Simulation summary

Mg₂GeO₂S₂ (Cm) (+1.2% isotropic strain within the (001) plane) was studied in MACE-MPA-0 (machine-learned potential), where its average volume per atom equals 16 A^3/atom.

An isolated sheet of MoSTe (biaxial in-plane strain ε = -2%) was studied in HSE06@PBE, where its calculated smallest direct gap equals 2.143 eV.

BaV2Ga2O7 (P1) was studied in PBE+U, where its average volume per atom equals 17 A^3/atom.

Tb₂Ni₅Au₂Cu₃ (Pmmm) was studied in DFT (PBE), where its ΔEf equals -0.3 eV per atom.

Within PET-OMat-S (machine-learned potential), Hf2TaSe6 (P-3m1) (remark: doubtful: it includes the strain energy of another functional's geometry) is found to have a ΔEf of -1.1 eV per atom.

Within DFT (PBEsol), Ba₃GeSe₄ (Pm3̄m) is found to have a ΔEf of -1.4 eV per atom.

ZrSn₃O₈ (P3m1) was studied in rigid-ion Morse (force field), where its average volume per atom equals 30 A^3/atom.

Within PBE+D3(BJ), In₃GaTe₂Se₂ (P3m1) is found to have a unit-cell edge length a of 4.121 angstrom, a unit-cell parameter c of 16.72 angstrom, a ρ_calc of 5.587 g/cm^3, a mean NN distance of 2.710 angstrom, a minimum first-shell coordination distance d_min of In of 2.637 angstrom and a distance from In to its farthest first-shell neighbor of 2.817 angstrom.

Na₂CO₃ (C2/m) (+1.5% isotropic strain within the (001) plane) was studied in mBJ (remark: doubtful), where its directionally averaged hole effective mass (harmonic mean) equals 4.726 mₑ.

Within HSE06@PBE, WMo3Te8 (Pmm2) is found to have a calculated band-gap energy of 1.1 eV.

Ti₂WVO₈ (Cmmm) was studied in r2SCAN+rVV10 (remark: not the ground state), where its DOS within ~0.4 eV of EF equals 0.332 states/eV per atom, its spin polarization near the Fermi level equals 58.08 % and its largest on-site spin moment equals 1.674 Bohr magnetons.

Within DFT (PBE), Hf₂Zr₃TaN₆ (P3m1) is found to have a ΔEf of -1.6 eV per atom.

TiSi₂O₆ (C222) (external pressure of 4 GPa) was studied in BLYP, where its calculated smallest direct gap equals 4.273 eV.

Within LAK, PbHfSb2S2 (P4mm) (remark: doubtful: it includes the strain energy of another functional's geometry) is found to have a ΔEf of -0.6 eV per atom.

Measurements on unstrained Al4C3 (R-3m) find a band gap of 3.0 eV (approximate value). Within HSEsol, rhombohedral Al4C3 (R-3m) (+2% uniaxial strain along [0001]) is found to have a calculated band-gap energy of 2.1 eV.

As measured, unstrained MoN (P63mc) has a volume of 10.01 Å³/atom (diffraction). δ2-MoN (-1% isotropic strain within the (0001) plane) was studied in PET-OMAD-S (machine-learned potential), where its average volume per atom equals 10 A^3/atom.

Within DFT (PBEsol), Zr₂Ag (I4/mmm) (external pressure of 1.5 GPa) is found to have a resistivity–mean free path product in the basal plane of 13.97 10⁻¹⁶ Ω m² and a ρλ figure of merit for c-axis transport of 12.19 10⁻¹⁶ Ω m².

GeSiP₂ (P3m1) (external pressure of 0.5 GPa) was studied in rVV10, where its average volume per atom equals 23 A^3/atom.

Within r2SCAN meta-GGA, Mg3GaAlO6 (R3m) is found to have a unit-cell edge length a of 3.178 angstrom, a unit-cell parameter c of 40.70 angstrom, a ρ_calc of 3.716 g/cm^3, a mean NN distance of 1.936 angstrom, a minimum first-shell coordination distance d_min of Al of 2.045 angstrom and a distance from Al to its farthest first-shell neighbor of 2.048 angstrom.

Within revTPSS, Co4HfZrSi4 (Cmmm) (+5.4% shear strain between [010] and [100]) is found to have a calculated band-gap energy of 0.0 eV.

Within PBE+D3(BJ), WMo₂ReS₈ (P3m1) (+2% equibiaxial strain in (0001), other strain components zero) is found to have a largest on-site spin moment of 0.435 Bohr magnetons, a strain energy Es of 7.735 meV atom⁻¹ and an average in-plane normal stress (+ tensile, − compressive) of 4.023 GPa.

CoGe₂ (P3̄m1) was studied in SCAN, where its magnetization M equals 0.3 μB/atom.

Within DFT (PBEsol), HgZnS₂ (P3m1) (uniaxially strained by +3% along [112̄0]) is found to have an avg. transverse strain εT of -1.003 %.

W₂Se₃Te (P3m1) (-0.5% isotropic strain within the (0001) plane) was studied in rev-vdW-DF2, where its unit-cell edge length a equals 3.342 angstrom, its unit-cell parameter c equals 13.38 angstrom, its ρ_calc equals 9.395 g/cm^3, its mean NN distance equals 2.578 angstrom, its minimum first-shell coordination distance d_min of Te equals 2.718 angstrom and its distance from Te to its farthest first-shell neighbor equals 2.718 angstrom.

Within MS2, Rb₂AuGaH₆ (Fm3̄m) is found to have a DOS within ~0.2 eV of EF of 0.143 states/eV per atom.

Within DFT (PBEsol), HfW₂TiSi₄ (Pmm2) (external pressure of 10 GPa) is found to have an average volume per atom of 14 A^3/atom.

Within DFT (PBEsol), Sn₂HfRuO₆ (Fm3̄m) (remark: doubtful: the run may have ended in a false, metastable or unconverged electronic or spin state) is found to have a ΔEf of -1.8 eV per atom.

SrAl2ZrO6 (I-42m) was studied in DFT (PBEsol), where its frequency of the lowest Γ-point optical mode (negative values denote imaginary frequencies) equals -232.6 1/cm, its relative permittivity εr (electronic contribution, averaged over directions) equals 4.684, its static refractive index n(0) averaged over directions equals 2.164 and its optical anisotropy Δn (ne − no) equals 0.071.

Cu₂CdTiTe₄ (I4̄2m) (uniaxially strained by -0.5% along [110]) was studied in DFT (PBE), where its calculated smallest direct gap equals 0.402 eV.

Within DFT (PBE), InGaPAs (Cm) (-1.5% isotropic strain within the (001) plane) is found to have a distance from In to its farthest first-shell neighbor of 2.667 angstrom and a strain component in the direction normal to (001) of 1.168 %.

CoTi (Pm-3m) was studied in EAM (force field), where its average volume per atom equals 14 A^3/atom.

Within PET-OMat-S (machine-learned potential), Ge₄Si (I4̄m2) is found to have an average volume per atom of 23 A^3/atom.